Calculated properties

Q: What does HISS+SOC give for S substituting for Te (site 1 of 3) in a sheet of WMoSeTe3 (1 in 18)?
A: The calculated largest Eg near the Fermi energy is 1.333 eV and the calculated electronic gap between occupied and empty levels is 1.333 eV.

Task: estimate the hybrid DFT (HSE06) result for the Bi_{Pb} defect in rhombohedral cesium lead bromide (space group R-3c) (substituted fraction x = 1/6).
Answer: calculated largest Eg near the Fermi energy 2.114 eV and calculated electronic gap between occupied and empty levels 0.000 eV

Q: What does hybrid DFT (HSE06) give for monoclinic Cu2CdGeSe2Te2 (space group C2) (remark: doubtful)?
A: The calculated largest Eg near the Fermi energy is 0.763 eV.

Task: estimate the hybrid DFT (HSE06) result for the Co_{Zn} defect in stannite copper zinc germanium sulfide (substituted fraction x = 1/4).
Answer: calculated largest Eg near the Fermi energy 1.758 eV, calculated electronic gap between occupied and empty levels 1.758 eV, net spin magnetisation per cell 3 Bohr magnetons and maximum atom-resolved spin moment 2.570 Bohr magnetons
In experiments on undoped Cu2ZnGeS4 (stannite, I-42m), the band gap is 2.25 eV (300 K, direct).

Q: What does hybrid DFT (HSE06) give for the Vac_{O}^0 defect (site 2 of 4) in monoclinic BaThP2O8 (space group C2/c) (48 atoms/cell)?
A: The calculated largest Eg near the Fermi energy is 5.210 eV and the calculated electronic gap between occupied and empty levels is 5.210 eV.

Q: What does hybrid DFT (HSE06) give for the Vac_{Se}^0 defect in a sheet of In2S2Se (35 atoms/cell)?
A: The calculated largest Eg near the Fermi energy is 1.505 eV and the calculated electronic gap between occupied and empty levels is 0.000 eV.

Task: estimate the r²SCANh result for the Ag_{Al} defect (site 1 of 2) in rhombohedral aluminum carbide (substituted fraction x = 1/16) (remark: doubtful).
Answer: calculated largest Eg near the Fermi energy 0.577 eV, net spin magnetisation per cell 0.500 Bohr magnetons and maximum atom-resolved spin moment 0.085 Bohr magnetons
Experimentally, undoped Al4C3 (R-3m) has a band gap of 2.3 eV (single crystal, optical absorption).

Task: estimate the hybrid DFT (HSE06) result for the Tl_{Ga} defect in chalcopyrite copper gallium diselenide (space group I-42d) (25% Tl doping).
Answer: calculated largest Eg near the Fermi energy 0.825 eV and calculated electronic gap between occupied and empty levels 0.825 eV
As measured, undoped CuGaSe2 (chalcopyrite, I-42d) has a band gap of 1.68 eV (300 K).